CaTiO3 in R3m by LDA -> volume per atom 11.2 A^3/atom; vs expt.: CaTiO3 (Pnma): volume 11.18 Å³/atom (diffraction)
Ge2SiN4 in Cc, -3% biaxial strain in the (010) plane by optB86b-vdW (remark: doubtful) -> direction-averaged hole mass mh (harmonic mean) 1.216 m_e